First-principles data

DFT (PBEsol) run on HfTiSi4 (Pmma), (110) surface, 7.6 Å film finished: specific surface energy = 1.85 J/m^2
DFT (PBEsol) run on tetragonal NaAlPo₂ (I4/mcm, tetragonal) finished: formation energy = -0.44 eV/atom
DFT (r2SCAN) run on Ti2Nb2CN3 (C2/m), (010) surface, 4.6 Å film finished: computed energy band gap = 0.00 eV
hybrid DFT (HSE06) run on tetragonal RbLiZnO₂ (I4̄m2, tetragonal), (100) surface, slab thickness = 5.2 Å finished: computed energy band gap = 2.28 eV
SCAN run on cubic Ba₂TiSnO₆ (Fm3̄m, cubic), point defect V_Ba⁰, 30-atom cell, chemical potentials of the pure elements (remark: doubtful: it includes the strain energy of another functional's geometry) finished: defect formation enthalpy ΔHf = 9.95 eV
PBEsol+DMFT run on hexagonal WMo₂VTe₈ (P6̄m2, hexagonal) finished: largest persistent d-electron local moment in the paramagnet = 0.771 Bohr magnetons, maximum instantaneous local moment of a d shell = 2.007 Bohr magnetons
PET-OMAD-S (machine-learned potential) run on tetragonal Sc₄AsTe₄ (I4/m, tetragonal) finished: GH = 38.10 GPa, VRH Young's modulus = 92.83 GPa, elastic stiffness coefficient c11 = 121.8 GPa, elastic stiffness coefficient c12 = 22.04 GPa, elastic stiffness coefficient c13 = 15.86 GPa, elastic stiffness coefficient c33 = 144.0 GPa
DFT (LDA) run on tetragonal Ti₂Co₂Cu (P4/mbm, tetragonal), (100) surface, slab thickness = 13.3 Å finished: work function = 3.65 eV
MACE-MPA-0 (machine-learned potential) run on monoclinic TaPbSeS (C2/m, monoclinic) finished: bulk elastic modulus = 61 GPa
DFT (r2SCAN) run on wurtzite GaN, point defect Au_Ga, x_Au = 25% finished: unit-cell parameter a = 3.200 Å, unit-cell parameter c = 5.480 Å, ⟨d⟩ from the doped site to its 4 NNs = 2.143 Å, per-atom volume change ΔV/V0 = 6.838 %
hybrid DFT (HSE06) run on hexagonal Cu₅Al (P6̄2m, hexagonal), (101̄0) surface, slab thickness = 7.6 Å finished: work function = 4.43 eV
PET-OMAD-S (machine-learned potential) run on tetragonal LaAuAlGa₅ (P4mm, tetragonal) finished: bulk elastic modulus = 73 GPa
DFT (PBEsol) run on LaBiAl2O6 (Imm2), Si substituting for Bi, 1 in 4 finished: total magnetization of the cell = 1 Bohr magnetons
DFT (r2SCAN) run on hexagonal Hf₅Ir₃ (P6₃/mcm, hexagonal), point defect Au_Ir, x_Au = 16.7% finished: density of states N(E) averaged over approximately EF ± 0.4 eV = 0.811 states/eV per atom
optB88-vdW run on hexagonal Ba₂AgAuAs₂ (P6̄m2, hexagonal), point defect V_Au⁰, supercell size: 24 atoms finished: density of states N(E) averaged over approximately EF ± 0.4 eV = 0.202 states/eV per atom
DFT (r2SCAN) run on tetragonal Cs₂CaCl₂I₂ (I4/mmm, tetragonal), point defect S_Cl, 1/10 substitution finished: total magnetization of the cell = 1 Bohr magnetons, largest on-site spin moment = 0.684 Bohr magnetons
DFT (PBEsol) run on monoclinic Pd₆ZnIn₅ (C2/m, monoclinic), (010) surface, slab thickness = 20.5 Å finished: density of states N(E) averaged over approximately EF ± 0.2 eV = 0.372 states/eV per atom
hybrid DFT (HSE06) run on L12 ZnPt3 (Pm-3m) finished: mean atomic volume = 14.7 Å³/atom [measured: volume 14.75 Å³/atom (diffraction)]
r2SCAN+rVV10 run on orthorhombic La₂Sc₂O₄SeS (Amm2, orthorhombic) (remark: doubtful: it includes the strain energy of another functional's geometry) finished: energy relative to the composition-weighted average of LaScO₂Se and LaScO₂S in their Cmcm forms = 2.724 meV/atom
PBEsol+DMFT run on RhBiS (P213) finished: computed energy band gap = 0.64 eV
hybrid DFT (HSE06) run on tetragonal TaPd₂Cu (P4/mmm, tetragonal), (110) surface, slab thickness = 10.0 Å finished: work function = 4.36 eV
optPBE-vdW run on monoclinic ScIrGa₂ (P2₁/m, monoclinic), point defect Zr_Sc, 1/8 substitution finished: density of states N(E) averaged over approximately EF ± 0.4 eV = 0.570 states/eV per atom
DFT (r2SCAN) run on tetragonal Ti₂MoAl (P4/mmm, tetragonal) finished: mean atomic volume = 16.0 Å³/atom
DFT (r2SCAN) run on Y5P4S, (100) film, about 9 Å thick ({310} on the underlying cubic axes) finished: computed energy band gap = 0.00 eV